{"compound": "SrMgAl₄", "space_group": "No. 191", "system": "-1% uniaxial deformation along [112̄0]", "method": "PBEsol", "remark": "doubtful: the k-mesh, or the interpolation on it, may be too coarse; without LO-TO splitting", "maximum zone-center phonon frequency (no LO-TO splitting) [cm-1]": 322}
{"compound": "Nb₂FePtSn₂", "space_group": "No. 122", "method": "r2SCAN", "remark": "without LO-TO splitting", "maximum zone-center phonon frequency (no LO-TO splitting) [cm-1]": 273}
{"compound": "LuGa₃Al₂P₆", "space_group": "No. 156", "method": "MACE-MPA-0 (machine-learned potential)", "remark": "without LO-TO splitting", "maximum zone-center phonon frequency (no LO-TO splitting) [cm-1]": 441}
{"compound": "LuCoIrGe2", "space_group": "I-4m2", "system": "-0.75% biaxial strain in the (001) plane", "method": "PBEsol", "remark": "without LO-TO splitting", "maximum zone-center phonon frequency (no LO-TO splitting) [cm-1]": 308}
{"compound": "HfSeTe", "space_group": "No. 156", "system": "under an applied pressure of 4.5 GPa", "method": "rVV10", "remark": "without LO-TO splitting", "maximum zone-center phonon frequency (no LO-TO splitting) [cm-1]": 205}
{"compound": "Al2PSb", "space_group": "R3m", "system": "+1.5% uniaxial strain along [0001]", "method": "PBEsol", "remark": "without LO-TO splitting", "maximum zone-center phonon frequency (no LO-TO splitting) [cm-1]": 419}
{"compound": "Pt6CuSb", "space_group": "Fm-3m", "method": "r2SCAN", "remark": "without LO-TO splitting", "maximum zone-center phonon frequency (no LO-TO splitting) [cm-1]": 195}
{"compound": "BeMgGe2As4", "space_group": "I-42m", "method": "PBEsol", "remark": "without LO-TO splitting", "maximum zone-center phonon frequency (no LO-TO splitting) [cm-1]": 517}
{"compound": "Ta₂W₂Cu", "space_group": "No. 139", "method": "EAM (force field)", "remark": "without LO-TO splitting", "maximum zone-center phonon frequency (no LO-TO splitting) [cm-1]": 201}
{"compound": "Sn₄S₅", "space_group": "No. 87", "system": "(110) in-plane biaxial strain of -1.2%", "method": "r2SCAN", "remark": "without LO-TO splitting", "maximum zone-center phonon frequency (no LO-TO splitting) [cm-1]": 205}
{"compound": "TiSi4C5", "space_group": "P3m1", "method": "SevenNet-0 (machine-learned potential)", "remark": "without LO-TO splitting", "maximum zone-center phonon frequency (no LO-TO splitting) [cm-1]": 844}
{"compound": "AgNCO", "space_group": "No. 63", "method": "rVV10", "remark": "without LO-TO splitting", "maximum zone-center phonon frequency (no LO-TO splitting) [cm-1]": 2092}
{"compound": "CaTa2O6", "space_group": "Imm2", "method": "r2SCAN", "remark": "without LO-TO splitting", "maximum zone-center phonon frequency (no LO-TO splitting) [cm-1]": 956}
{"compound": "Sb₃Se₂", "space_group": "No. 166", "method": "PBEsol", "remark": "without LO-TO splitting", "maximum zone-center phonon frequency (no LO-TO splitting) [cm-1]": 172}
{"compound": "Au3Rh", "space_group": "Pm-3m", "method": "PET-OMat-S (machine-learned potential)", "remark": "without LO-TO splitting", "maximum zone-center phonon frequency (no LO-TO splitting) [cm-1]": 163}
{"compound": "WCoPt", "space_group": "No. 44", "system": "-2% uniaxial deformation along [010]", "method": "r2SCAN", "remark": "without LO-TO splitting", "maximum zone-center phonon frequency (no LO-TO splitting) [cm-1]": 234}
{"compound": "SrIn2O4", "space_group": "Pnma", "system": "-3% biaxial strain in the (010) plane, other dimensions held", "method": "PBEsol", "remark": "without LO-TO splitting", "maximum zone-center phonon frequency (no LO-TO splitting) [cm-1]": 636}
{"compound": "GaAlAsSb", "space_group": "No. 25", "system": "under an applied pressure of 1.5 GPa", "method": "PBEsol", "remark": "without LO-TO splitting", "maximum zone-center phonon frequency (no LO-TO splitting) [cm-1]": 352}
{"compound": "Heusler YPd₂Sn", "system": "under an applied pressure of 10 GPa", "method": "PBEsol", "remark": "without LO-TO splitting", "maximum zone-center phonon frequency (no LO-TO splitting) [cm-1]": 197}
{"compound": "CdSnGeZnO4", "space_group": "Pm", "system": "+1.5% shear strain between [010] and [001]", "method": "r2SCAN", "remark": "without LO-TO splitting", "maximum zone-center phonon frequency (no LO-TO splitting) [cm-1]": 617}
{"compound": "CuAl₂SbSe₂", "space_group": "No. 119", "method": "r2SCAN", "remark": "without LO-TO splitting", "maximum zone-center phonon frequency (no LO-TO splitting) [cm-1]": 381}
{"compound": "CaRh₂Zn₂B", "space_group": "No. 123", "method": "PBEsol", "remark": "without LO-TO splitting", "maximum zone-center phonon frequency (no LO-TO splitting) [cm-1]": 589}
{"compound": "MgCdGe₂As₄", "space_group": "No. 82", "system": "+2% uniaxial deformation along [100]", "method": "PBE0", "remark": "without LO-TO splitting", "maximum zone-center phonon frequency (no LO-TO splitting) [cm-1]": 293}
{"compound": "TaZnGaMg", "space_group": "No. 119", "method": "r2SCAN", "remark": "without LO-TO splitting", "maximum zone-center phonon frequency (no LO-TO splitting) [cm-1]": 319}
{"compound": "KTlO₂", "space_group": "No. 194", "method": "r2SCAN", "remark": "without LO-TO splitting", "maximum zone-center phonon frequency (no LO-TO splitting) [cm-1]": 441}
{"compound": "HfNbSi₂O₇", "space_group": "No. 5", "method": "PBEsol", "remark": "without LO-TO splitting", "maximum zone-center phonon frequency (no LO-TO splitting) [cm-1]": 1151}
{"compound": "Zr₃V₂NbN₆", "space_group": "No. 156", "method": "MACE-MPA-0 (machine-learned potential)", "remark": "without LO-TO splitting", "maximum zone-center phonon frequency (no LO-TO splitting) [cm-1]": 479}
{"compound": "anticotunnite dilithium oxide", "system": "-1% uniaxial deformation along [010]", "experiment": "unstrained Li2O (antifluorite, Fm-3m): highest zone-centre phonon = 520 cm⁻¹ (powder, Raman spectroscopy)", "method": "r²SCAN+D4", "remark": "without LO-TO splitting", "maximum zone-center phonon frequency (no LO-TO splitting) [cm-1]": 696}
{"compound": "CaFe₂Si₂", "space_group": "No. 139", "method": "HSE06", "remark": "doubtful; without LO-TO splitting", "maximum zone-center phonon frequency (no LO-TO splitting) [cm-1]": 368}
{"compound": "L21 ScCo₂Sn", "system": "(001) in-plane biaxial strain of +1.5%", "method": "PET-OMat-S (machine-learned potential)", "remark": "without LO-TO splitting", "maximum zone-center phonon frequency (no LO-TO splitting) [cm-1]": 262}
{"compound": "K₂PbSnBi₂", "space_group": "No. 156", "method": "HSE06", "remark": "without LO-TO splitting", "maximum zone-center phonon frequency (no LO-TO splitting) [cm-1]": 150}
{"compound": "W₆RuCo", "space_group": "No. 200", "method": "PBEsol", "remark": "without LO-TO splitting", "maximum zone-center phonon frequency (no LO-TO splitting) [cm-1]": 273}